Simulation summary

LaMnSi2 (P4/mmm) | PBEsol | cell volume per atom 15.9 Å³ per atom; vs observed: LaMnSi2 (Cmcm): volume 18.86 Å³/atom (293 K, diffraction)